Computed values

* monoclinic Al2GaN4Sc (Cm), 2.5 GPa: PBEsol hole eff. mass (directional harmonic avg.) 1.622 m₀
* BrCdI, two-dimensional (2D) nanosheet: r2SCAN (remark: doubtful) ionization energy 6.86 eV
* tetragonal NaNbO3 (P4/mbm): PBEsol E − E(Pm-3m) -13.24 meV/atom
* rhombohedral Cr7W6 (R-3m), under biaxial strain of +1.5% in the (0001) plane, other dimensions fixed: PET-OMat-S (machine-learned potential) elastic strain energy 10.19 meV/atom, ⟨σ∥⟩ (tension positive) 7.637 GPa
* orthorhombic Fe2NiPt (Pmm2): LDA cell volume per atom 11.8 Å^3/atom
* cubic CoFe (Fd-3m): RPBE calculated band gap 0.00 eV; vs observed: CoFe (phase not stated): band gap 0 eV (metallic, no gap)
* AlB3As4 (Pmm2): HSE06@PBE calculated band gap 1.17 eV
* orthorhombic Ba2HfO9SrTi2 (Cmmm): vdW-DF (remark: doubtful) hole eff. mass (directional harmonic avg.) 1.308 m₀
* hexagonal N2TiZr (P-6m2), under biaxial strain of +1.5% in the (0001) plane, other dimensions fixed: LDA density of states within about 0.2 eV of the Fermi energy 0.258 states/eV per atom, elastic strain energy 9.930 meV/atom, ⟨σ∥⟩ (tension positive) 10.12 GPa
* SSeSi, two-dimensional (2D) nanosheet: PET-MAD-S 1.6 (machine-learned potential) (remark: without LO-TO splitting) top zone-centre optical mode 526 1/cm
* Pb2Sn2Se3Te3 (Cm): r2SCAN+rVV10 density of states within about 0.2 eV of the Fermi energy 0.336 states/eV per atom
* orthorhombic O8SiSn3 (Cmmm): PBE+D3(BJ) (remark: doubtful: it includes the strain energy of another functional's geometry) energy relative to the Immm ordering -15.09 meV/atom
* CdZnS2 (Pm): PBE+D3(BJ) hole eff. mass (directional harmonic avg.) 0.372 m₀
* α-CaF2, ε = +1.5% along [110], all other strain components zero: PBE0@PBE calculated minimum direct band gap 10.38 eV; vs observed: unstrained CaF2 (Fm-3m): smallest direct gap 12.1 eV (far-UV reflectance)
* monoclinic CGe4Sn (P2_1): r2SCAN E_form 0.31 eV/atom
* hexagonal BaMn2O6Sr (P-6m2), ferromagnetic order: PBEsol net magnetization 0.60 μB/atom
* trigonal CdHgSSe (P3m1): PBE E_form -0.39 eV/atom
* cubic F3Sc: PBE a 4.070 Å, crystal density 2.511 g/cm3, average nearest-neighbor distance 2.035 Å; vs observed: a = 4.014 Å (295 K, powder X-ray diffraction), density 2.53 g/cm³ (293 K)
* WNBr (P-6m2): r2SCAN (remark: doubtful: it includes the strain energy of another functional's geometry) E_form 0.30 eV/atom
* rhombohedral C4Nb3Zr (R-3m): PBEsol (remark: doubtful: it includes the strain energy of another functional's geometry) E_form -0.72 eV/atom
* MgZnO2 (Cm), +1% uniaxial strain along [100]: rigid-ion Morse (force field) cell volume per atom 11.9 Å^3/atom
* gamma-CuTi (P4/nmm): PBE lowest Γ-point phonon frequency excluding acoustic modes (imaginary reported as negative) 172.3 1/cm
* FeBr2, sheet: MS2 density of states within about 0.2 eV of the Fermi energy 0.859 states/eV per atom, degree of spin polarisation around EF -100 %, largest atomic spin magnetic moment 3.463 μB
* trigonal CGe2SnZr2 (P3m1): rev-vdW-DF2 E_form 0.16 eV/atom